formula & space group & case & theory & remark & result & expt. \\
\hline
ordered In$_{0.5}$Al$_{0.5}$N & R3m, no. 160 & +3% biaxial strain in the (0001) plane, other dimensions held & DFT-PBEsol & - & computed band gap 0.74 eV & In0.5Al0.5N (alloy, wurtzite, P63mc): optical gap 2.56 eV (film, sputtered on sapphire, degenerate n-type 10^20-10^21 cm-3, Burstein-Moss shifted) \\
Co$_2$ZrSi$_2$ (cobalt zirconium silicide) & I4/mmm, no. 139 & - & PET-OMAD-S (machine-learned potential) & - & volume 13.1 Å³ per atom & - \\
rock-salt BaS & Fm-3m & -1% biaxial strain in the (001) plane & PET-OMAD-S (machine-learned potential) & - & volume 31.4 Å³ per atom & unstrained BaS (Fm-3m): volume 32.58 Å³/atom (diffraction) \\
CSi$_3$ & R3m, no. 160 & - & SCAN & - & density of states within about 0.2 eV of the Fermi level 0.152 states/eV per atom; mean Fermi velocity 6.644 10⁵ m/s & - \\
NaCl-type YSe & - & - & PET-OMAD-S (machine-learned potential) & - & bulk modulus 77 GPa & bulk modulus 82 GPa (powder, high-pressure energy-dispersive XRD) \\
WRu$_2$Al intermetallic & Fm$\bar{3}$m, no. 225 & - & DFT-PBEsol & without LO-TO splitting & top optical phonon 315 cm⁻¹ & - \\
HfTi$_2$C$_2$N & I4mm, no. 107 & - & DFT (r2SCAN) & - & volume 10.8 Å³ per atom & - \\
TiMoN (titanium molybdenum nitride) & P3m1, no. 156 & on the lattice of TiMoC & DFT-PBE & - & density of states within about 0.2 eV of the Fermi level 0.463 states/eV per atom; mean Fermi velocity 4.588 10⁵ m/s & - \\
zinc-blende GaP & F-43m & - & PBE+rVV10L & - & volume 20.6 Å³ per atom & volume 20.24 Å³/atom (diffraction) \\
cubic SrF2 & Fm-3m & +1.5% biaxial strain in the (110) plane, other dimensions held & HSE06@PBE & - & computed smallest direct gap 8.999 eV & - \\
CaF2 & Fm-3m & at 8 GPa & GW (G₀W₀@PBE) & - & computed smallest direct gap 11.42 eV & CaF2 (Fm-3m) at ambient pressure: smallest direct gap 12.1 eV (far-UV reflectance) \\
ordered Ga$_{0.5}$Al$_{0.5}$P & P$\bar{4}$m2, no. 115 & +3.6% biaxial strain in the (110) plane & optB88-vdW & - & volume 22.1 Å³ per atom & - \\
PbMgSeTe & R3m & - & DFT-PBEsol & - & density 6.757 g/cm³; mean distance to the nearest neighbour 2.909 Å; lattice constant a 4.214 Å; lattice constant c 21.00 Å; mean distance from the Mg site to its 6 nearest neighbours 2.882 Å & - \\
face-centered cubic Li & - & +3.6% biaxial strain in the (110) plane & DFT (r2SCAN) & - & density of states within about 0.2 eV of the Fermi level 0.450 states/eV per atom; mean Fermi velocity 8.941 10⁵ m/s; Drude plasma energy (mean over directions) 6.768 eV; resistivity times mean free path, ρλ (mean over directions) 10.08 10⁻¹⁶ Ω m²; mean in-plane stress, positive in tension 0.812 GPa & unstrained Li (Im-3m): plasma energy 6.4 eV (by fitting optical data) \\
NaCdSi (sodium cadmium silicide) & P4/nmm, no. 129 & - & PET-MAD-S 1.6 (machine-learned potential) & - & energy of formation 0.11 eV per atom & - \\
TiN (titanium nitride) & - & +1.6% uniaxial strain along [111] & DFT-PBEsol & - & lattice constant a 4.215 Å; density 5.490 g/cm³; mean distance to the nearest neighbour 2.107 Å; shortest distance from N to its first shell of neighbours 2.107 Å; longest distance from N to its first shell of neighbours 2.107 Å; mean transverse strain -0.417 % & unstrained TiN (face-centred cubic, Fm-3m): density 5.43 g/cm³; unstrained TiN (fcc metal lattice, Fm-3m): a = 4.239 Å (298 K) \\